DFT-r2SCAN gives a substitutional Ge impurity at the Sn site in Sn₃Pd₂RuMg₃ in P6̄2m (1-in-9 replacement) an a-axis length of 7.559 angstrom, a lattice parameter c of 3.325 angstrom, a mean dopant–neighbour distance over the 4 closest atoms of 2.608 angstrom and a relative variation of the volume per atom of -1.395 %.

DFT-r2SCAN gives SrRu2P2 in I4/mmm an a-axis length of 4.030 angstrom and a lattice parameter c of 11.34 angstrom. When it is measured, a = 4.033, c = 11.135 Å (diffraction).

r2SCAN+D3(BJ) predicts that a substitutional N impurity at the C site in Nb₂CSe₂ in P3̄m1 (N doping level: 11.1%) has an a-axis length of 3.320 angstrom, a lattice parameter c of 9.013 angstrom and a relative variation of the volume per atom of -0.019 %.

DFT-r2SCAN gives La3In2Ga2 in C2/m an a-axis length of 12.11 angstrom, a length of lattice vector b of 4.240 angstrom, a lattice parameter c of 8.661 angstrom, a crystal density of 6.453 g cm⁻³, an average distance from each atom to its closest neighbor of 2.888 angstrom and a conventional-cell β of 114.6 deg.

rVV10 predicts that Pb₃RuO₆ in Cmc2₁ has an a-axis length of 9.531 angstrom, a length of lattice vector b of 12.56 angstrom and a lattice parameter c of 6.134 angstrom.

DFT-PBEsol predicts that In₂Au₃Pd in C2/m has an a-axis length of 13.05 angstrom, a length of lattice vector b of 3.764 angstrom, a lattice parameter c of 9.639 angstrom, a crystal density of 14.12 g cm⁻³, an average distance from each atom to its closest neighbor of 2.794 angstrom and a conventional-cell β of 112.9 deg.

DFT-r2SCAN gives a substitutional Ga impurity at the Si site in Cu₂MgSiSe₃Te in Cm (1-in-4 replacement) an a-axis length of 8.235 angstrom, a length of lattice vector b of 8.150 angstrom, a lattice parameter c of 6.899 angstrom, a mean dopant–neighbour distance over the 4 closest atoms of 2.461 angstrom and a relative variation of the volume per atom of 0.707 %.

DFT-r2SCAN gives Ca2Zn7Al in P-4m2 an a-axis length of 4.107 angstrom and a lattice parameter c of 11.03 angstrom.